Calculated properties

crystal  symmetry  case  theory  remark  result  lab value
CsVCl6  C2/m  -  hybrid DFT (HSE06)  -  heat of formation -1.34 eV per atom  -
monoclinic Hf₄Se₅S₃  Pm  ordered Pm structure with 33% unlike-atom pairs  optB86b-vdW  doubtful: it includes the strain energy of another functional's geometry  heat of formation -1.49 eV per atom  -
monoclinic Cd₃Zn₂Se₃TeS  Cm  -  BEEF-vdW  -  calculated E_gap 0.44 eV  -
tetragonal Lu₅Se₄S  I4/mmm  -3% (001) biaxial strain, out-of-plane dimension fixed  DFT (r2SCAN)  doubtful  total energy per atom referenced to zero strain 32.37 meV atom⁻¹  -
trigonal SiGe  P3m1  -  hybrid DFT (HSE06)  -  a 3.919 angstrom; unit cell dimension c 12.85 angstrom; ρ 3.914 g/cm3; mean nearest-neighbour distance 2.386 angstrom  -
monoclinic HfAl₂F₈  C2/m  -  PET-MAD-S 1.6 (machine-learned potential)  -  volume per atom 13.1 Å3/atom  -
tetragonal MnGe₂  P4/mmm  (100)-layered antiferromagnetic order  DFT (PBEsol)  -  volume per atom 14.4 Å3/atom  -
orthorhombic ZrZnInAl  Pmmm  -  DFT-LDA  -  heat of formation -0.42 eV per atom  -
In4NP2As  Pm  -  GFN1-xTB (tight binding)  -  softest optical mode frequency at q = 0 (negative if unstable) 27.41 cm-1  -
orthorhombic C₂N₂S  Pbca  (100) in-plane biaxial strain of +2%  r2SCAN+D3(BJ)  -  volume per atom 17.4 Å3/atom  unstrained C2N2S (Pbca): volume 18.88 Å³/atom (diffraction)
cubic VO₂ (vanadium(IV) oxide)  Pa-3  -  DFT (r2SCAN)  -  volume per atom 9.1 Å3/atom  VO2 (P21/c): volume 9.79 Å³/atom (diffraction)
rhombohedral HgCd₃S₃Te  R3m  -  PET-MAD-S 1.6 (machine-learned potential)  -  single-crystal elastic constant C44 13.31 GPa; Voigt-Reuss-Hill Poisson ratio ν_VRH 0.370; isotropic aggregate V_P 3.568 km/s; aggregate shear-wave velocity V_S 1.619 km/s; Debye temperature derived from elastic moduli 179.6 K  -